Calculated properties

formula	symmetry	case	theory	result	experiment
hexagonal ScAuSi	#187	(0001) facet, another cut	PBE	surface energy γ 1.37 J m-2	-
triclinic PbBiO(PO4)	#2	-	r2SCAN	computed min. direct gap 4.06 eV	-
Sr4ZrTe2O12	P-1	-	r2SCAN	magnetization M 0.00 μ_B/atom	-
Si: silicon with 2 B and 1 F added, and 1 Si removed, in charge state −1, structure 238e22	-	-	our DFT code (PBEsol)	energy relative to the starting structure -0.48 eV	-
cubic ScNi2Al	#225	-	r2SCAN	V/N 13.6 Å³ per atom	-
orthorhombic Fe2TlAs2	#63	-	r2SCAN	V/N 21.4 Å³ per atom	-
orthorhombic DyNiGe2	#63	-	r2SCAN	V/N 17.4 Å³ per atom	DyNiGe2 (Immm): volume = 18.22 Å³/atom (293 K, diffraction)
ZrO2: monoclinic ZrO2 with 1 N, 1 Ti and 1 H added, and 1 Zr removed, in charge state −2, structure c2516b	-	-	r2SCAN	energy relative to the starting structure -3.38 eV	-
PdRhTe2	P-3m1	-	r2SCAN	V/N 21.0 Å³ per atom	-
orthorhombic Pb3Mg4TiO12	#61	-	r2SCAN+rVV10	magnetization M 0.00 μ_B/atom	-
hole carrier in the corundum phase of Al2O3 with applied lattice strains of −2% and −2%	-	-	our DFT code (PBEsol with a tuned U)	polaron binding energy 0.544 eV; barrier for a single hop 0.539 eV; optical trap depth E_opt 2.46 eV	-
hexagonal Ti2AlN	#194	(10-13) facet	r2SCAN	surface energy γ 2.20 J m-2	-
Sn4TeSe3	Pm	(102) surface	band alignment in G0W0 (on r2SCAN's bands)	G0W0 ionization potential 5.40 eV; E_vac − E_CBM (G0W0, most stable face) 4.61 eV	-
tetragonal Ni3Ga4	#123	-	r2SCAN	formation enthalpy -0.35 eV/atom	-
MoS2: monolayer MoS2 with 1 H added and 3 Mo removed, structure 227b28	-	-	our DFT code (PBEsol)	energy relative to the starting structure -2.62 eV	-
Rh2Ir2Be3	I4/mmm	(001) surface	PET-MAD, on a structure that it relaxed and DFT didn't	MLIP adsorption energy E_ads of N at the MLIP-relaxed geometry -1.18 eV; MLIP adsorption energy E_ads of O at the MLIP-relaxed geometry 0.00 eV; E_ads(N) − E_ads(O) (MLIP relaxation and energies) -1.18 eV	-
trigonal rubidium aluminum molybdate (RbAlMo2O8)	#164	-	r2SCAN	high-frequency dielectric constant ε∞ (r2SCAN) 2.87	-
tetragonal pentatantalum trisilicide	-	(111) facet	r2SCAN	work function φ 4.33 eV	-
VPt	P4/mmm	-	PBE	formation enthalpy -0.56 eV/atom	-
SiO2 with the LAU topology at 220 K and 3 bar	-	-	PBE-D3(BJ)	E_rel (referenced to the quartz form) 11.5 kJ/mol per T	-
tetragonal PrIr4B4	#86	-	r2SCAN	formation enthalpy -0.62 eV/atom	-
Si(111)–CN (ε = −1.03%)	-	-	VASP (PBE)	E_grafting 0.115 eV per site; ionization potential 8.84 eV; electron affinity (EA) 8.36 eV	-
tetragonal Y2Ru2Al	#127	-	r2SCAN	magnetization M 0.00 μ_B/atom	-
orthorhombic K2ZnGe2O6	#20	-	r2SCAN+U, scaled to measurement	r²SCAN+U emission energy Eem of Mn²⁺ 2.27 eV	-
MgO: MgO with 1 B and 1 N added, and 2 Mg and 1 O removed, in charge state −2, structure 78d4f2	-	-	our DFT code (PBEsol)	energy relative to the starting structure -0.55 eV	-
tetragonal ZrVGe	#139	(001) facet	PET-MAD (on structures that it relaxed, not DFT)	Ea(H2(g) dissociative adsorption, MLIP//MLIP) 0.46 eV; MLIP activation barrier Ea for dissociation of adsorbed H2 at MLIP-optimized geometries 0.62 eV	-
triclinic rubidium niobate (RbNbO3)	#2	-	r2SCAN+rVV10	computed band gap 4.16 eV	-
rhombohedral Rb2GeTeO6	#146	-	r2SCAN	formation enthalpy -1.60 eV/atom	-
trigonal LiYTe2	#164	-	r2SCAN+rVV10	calculated density 5.12 g/cm3; formation energy with respect to competing phases -39 meV atom⁻¹; atomization energy per atom 4.27 eV/atom	-
3C-BN (20 µm thick, doping 2e15 cm⁻³)	-	-	Quantum ESPRESSO (PBE)	V_(BR) 6270 V; E(αn = 10⁴ cm⁻¹) 7.22 MV/cm; threshold energy for hole-initiated impact ionization 6.37 eV	-
Li6Al2GeO8	P-1	-	a learned potential, on a structure that the potential relaxed and DFT didn't	mean atomic volume of the structure optimised with a machine-learned potential and not with DFT 9.93 Å³ per atom; MLIP formation energy (MLIP-relaxed structure, no DFT relaxation) -2.634 eV/atom; MLIP energy above competing phases (MLIP-relaxed structure, no DFT relaxation) 44 meV atom⁻¹	-
tetragonal Rb3Sr2Pd6Ge6	#139	-	r2SCAN+rVV10	calculated density 5.25 g/cm3; formation energy with respect to competing phases 37 meV atom⁻¹; atomization energy per atom 3.91 eV/atom; D(EF) 0.59 per eV per atom	-